{"formula": "TaWMo2S8", "sg": "P3m1", "xc": "HSE06+D3(BJ)", "calculated E_gap [eV]": 0.0}
{"formula": "AuCs₂F", "sg": "R3̄m", "xc": "hybrid DFT (HSE06)", "calculated E_gap [eV]": 2.9}
{"formula": "delafossite AgAlO₂", "sg": "R3̄m", "xc": "ωB97X", "calculated E_gap [eV]": 8.0, "measured": "band gap = 3.2 eV (3-layer polytype, powder, diffuse reflectance)"}
{"formula": "NaZnCl3", "sg": "Cmc21", "xc": "RS-DDH", "calculated E_gap [eV]": 7.2}